Simulation summary

compound & symmetry & case & method & remark & result & observed \\
\hline
rhombohedral barium scandium oxide (Ba$_3$Sc$_4$O$_9$) & R$\bar{3}$m & - & LDA & - & direction-averaged hole mass m$_h$ (harmonic mean) 1.216 m0 & - \\
monoclinic Ti-Cr compound TiCr$_5$ & C2/m & - & PBEsol & - & E$_{form}$ 0.0 eV atom⁻¹ & - \\
orthorhombic AlInGa4PAs5 & Pmm2 & - & PBEsol & doubtful & static dielectric constant κ 15 & - \\
tetragonal lead gold oxide (Pb$_5$Au$_2$O$_8$) & I4/mmm & - & MACE-MPA-0 (machine-learned potential) & - & E$_{form}$ -0.9 eV atom⁻¹ & - \\
cubic Ba-Y compound Ba$_3$Y & Fm$\bar{3}$m & - & MS2 & - & average volume per atom 52 A^3/atom & - \\
HfInSeS & R3m & - & PBEsol & - & in-plane ρλ product 15.23 10⁻¹⁶ Ω m²; ρλ along the c-axis 54.71 10⁻¹⁶ Ω m² & - \\
Nb6Cr & C2/m & - & r2SCAN & - & average volume per atom 17 A^3/atom & - \\
hexagonal WSSe & P$\bar{6}$m2 & +2.4% shear strain between [1-100] and [0001] & rVV10 & without LO-TO splitting & maximum zone-center phonon frequency (no LO-TO splitting) 404 cm⁻¹ & WSSe (Janus 2H-type monolayer, P3m1): highest zone-centre phonon = 423 cm⁻¹ (monolayer, 10 K, Raman) \\
tetragonal strontium scandium tantalum oxide (Sr$_2$ScTaO$_6$) & I4/m & - & TASK & - & calculated smallest valence-to-conduction band gap at the same k-point 4.684 eV & - \\
RuPt7 & Fm-3m & - & PBEsol & - & E$_{form}$ 0.0 eV atom⁻¹ & - \\
Mg3Zn3S2Se4 & Cm & -1% uniaxial strain along [010] & r2SCAN & - & E(ε) − E(0) 0.494 meV per atom; uniaxial stress (+ tensile, − compressive) -0.683 GPa & - \\
hexagonal Mo-Ni-Ru compound MoNiRu & P$\bar{6}$m2 & - & HSE06 & - & average volume per atom 13 A^3/atom & - \\